Calculated properties

Cu2ZnSnS4 (I-4, #82), +2% [001] uniaxial strain by r2SCAN → atomic volume 19.9 A^3/atom [experiment: unstrained Cu2ZnSnS4 (I-4): volume 20.02 Å³/atom (293 K, diffraction)]
V4CrMn (P4/mmm) by r2SCAN → a-axis lattice constant 2.890 angstrom, lattice parameter c 8.851 angstrom, ρ 6.980 g/cm3, avg. NN distance r_NN 2.485 angstrom
S (C2221, #20), ε_biax = -0.75% in the (001) plane by rev-vdW-DF2 → atomic volume 23.8 A^3/atom [experiment: unstrained S (Fddd): volume 25.76 Å³/atom (298 K, diffraction)]
Y2AsO2 (I4/mmm, #139) by WC → atomic volume 17.8 A^3/atom
SrCu2Al9 (P6/mmm, #191) by PET-OMat-S (machine-learned potential) (remark: without LO-TO splitting) → top zone-centre optical mode 418 cm^-1
In4S5Te (C2/m, #12) by MACE-MPA-0 (machine-learned potential) → lowest zone-center optical phonon frequency (negative if imaginary) -42.08 cm^-1
Sn5SSe2Te2 (R3m, #160) by B3PW91 (remark: doubtful: the cells may differ in a second way, such as a distortion that only some of them made, so their differences needn't come from the stated change) → theoretical energy gap 0.64 eV
Cr2AlGaS6 (Cm, #8) by r²SCAN+rVV10 → theoretical energy gap 1.43 eV
KNaYScSe4 (P2/m, #10) by r2SCAN → ρ 4.030 g/cm3, avg. NN distance r_NN 2.881 angstrom, a-axis lattice constant 7.059 angstrom, b-axis lattice constant 4.079 angstrom, lattice parameter c 7.699 angstrom, conventional unit-cell parameter β 107.9 deg
Ba3In2O5Se (P4/mmm) by WC (remark: doubtful: it includes the strain energy of another functional's geometry) → heat of formation -2.10 eV/atom
NiCuZnAl (F-43m) by HSE06 → heat of formation -0.34 eV/atom
InAl3N2Sb2 (Cm, #8) by HSE06 → atomic volume 20.5 A^3/atom